Q: What does hybrid DFT (HSE06) give for rhombohedral NaAsF6?
A: The calculated lowest direct bandgap is 8.35 eV.

Task: estimate the hybrid DFT (HSE06) result for CdCaSrSb2 [No. 36].
Answer: calculated lowest direct bandgap 1.09 eV and mass density 5.09 g cm⁻³

Task: estimate the hybrid DFT (HSE06) result for wurtsalt ZrZnN2.
Answer: calculated lowest direct bandgap 3.94 eV

Q: What does hybrid DFT (HSE06) give for AuLiS [No. 63]?
A: The calculated lowest direct bandgap is 2.70 eV.

Q: What does r2SCAN+D4 give for AgCuTeBr6 [R3]?
A: The calculated lowest direct bandgap is 1.57 eV.

Task: estimate the hybrid DFT (HSE06) result for VAgK2O5 [No. 11].
Answer: calculated lowest direct bandgap 2.79 eV

Q: What does hybrid DFT (HSE06) give for MnMg2As2 [No. 164]?
A: The calculated lowest direct bandgap is 1.82 eV.

Q: What does r2SCAN+rVV10 give for NaBiS2 [R-3m]?
A: The calculated lowest direct bandgap is 1.91 eV.
When NaBiS2 (alloy, Fm-3m) is measured, the band gap is 1.4 eV (nanostructure, optical absorption).

Task: estimate the hybrid DFT (HSE06) result for tetragonal SnPbF4.
Answer: calculated lowest direct bandgap 4.38 eV and calculated E_g (with SOC) 4.13 eV
Experiment gives SnPbF4 (fluorite, Fm-3m) a band gap of 3.5 eV (quenched to room temperature).

Q: What does hybrid DFT (HSE06) give for Be2Bi2O5 [No. 15]?
A: The calculated lowest direct bandgap is 3.77 eV.

Task: estimate the hybrid DFT (HSE06) result for NbLuN2 [No. 194].
Answer: calculated lowest direct bandgap 0.74 eV

Task: estimate the r2SCANh result for BiBa3P [No. 187].
Answer: calculated lowest direct bandgap 1.17 eV and mass density 5.25 g cm⁻³

Task: estimate the hybrid DFT (HSE06) result for KTlCl2 [P4/mmm].
Answer: calculated lowest direct bandgap 4.59 eV

Task: estimate the DFT (r2SCAN) result for MoTaRbO6 [No. 5].
Answer: calculated lowest direct bandgap 3.11 eV

Q: What does hybrid DFT (HSE06) give for CdO2H2 [No. 4]?
A: The calculated lowest direct bandgap is 3.43 eV.

Task: estimate the DFT (r2SCAN) result for OsLi4H6 [No. 167].
Answer: calculated lowest direct bandgap 3.18 eV